With revTPSS, we obtain for rhombohedral NaBO2 (sodium metaborate) (R-3c, No. 167) a V/N of 11 A^3/atom. When NaBO2 (R-3c) is measured, the volume is 11.08 Å³/atom (diffraction). Calculations on weissbergite (thallium antimony sulfide) (P-1, No. 2) (geometry from r2SCAN plus rVV10 nonlocal correlation) with QSGW with the vertex yield a calculated band gap E_g of 2.3 eV. When it is measured, the band gap is 1.67 eV (direct). With PBE, we obtain for EuF2 (Fm-3m) (remark: without LO-TO splitting) a highest Γ-point phonon frequency of 266 cm^-1. With PBE+D3, we obtain for orthorhombic yttrium orthoferrite a calculated band gap E_g of 0.5 eV. Experimentally, YFeO3 (Pnma) has a band gap of 2.6 eV (n-type). With r²SCANh, we obtain for tetragonal BiOCl (P4/nmm) (remark: without LO-TO splitting) a highest Γ-point phonon frequency of 498 cm^-1. Calculations on ferroelectric LiNbO3 (R3c) with rVV10 yield a lattice parameter along the a axis of 5.184 Å and a c-axis lattice parameter of 14.017 Å. When it is measured, a = 5.148 Å (trigonal, single crystal). Calculations on B2 nitinol with vdW-DF2 yield a bulk modulus B of 141 GPa. As measured, it has a bulk modulus of 140 GPa (B2). With RPBE, we obtain for siderite (iron carbonate) (R-3c, No. 167) (remark: of the electrons alone, at long wavelengths) a refr. index of 2.12 and a birefringence of 0.381. In the lab, FeCO3 (R-3c) shows a refractive index of 1.789 (calcite type, geometric mean of ordinary (twice) and extraordinary indices) and a size of the birefringence of 0.24 (siderite, at 589 nm). Calculations on cubic Laves phase HfZn2 with vdW-DF2 yield a lattice parameter along the a axis of 7.517 Å. When it is measured, a = 7.32 Å (diffraction). With optB86b-vdW, we obtain for cubanite (CuFe2S3) (Pnma, No. 62) a site-resolved spin magnetic moment of Fe of 2.63 Bohr magnetons. In experiments on CuFe2S3 (Pnma), the ordered moment is 3.2 μB (orthorhombic cubanite, single crystal, for Fe, neutron diffraction). With optB88-vdW, we obtain for orthorhombic cesium lead bromide (remark: it relaxed far from the starting structure) an orientation-averaged shear modulus G of 6.55 GPa, an effective isotropic Young modulus Y of 17.5 GPa, a polycrystalline Poisson's ratio ν of 0.336, an elastic constant C11 of 31.4 GPa, an elastic constant C12 of 13.6 GPa and an elastic constant C13 of 17.5 GPa. As measured, CsPbBr3 (Pnma) has a Young's modulus of 15.8 GPa. Calculations on double perovskite Ba2EuSbO6 with revPBE+D3 yield a V/N of 16 A^3/atom. Measurements on it find a volume of 15.29 Å³/atom (diffraction).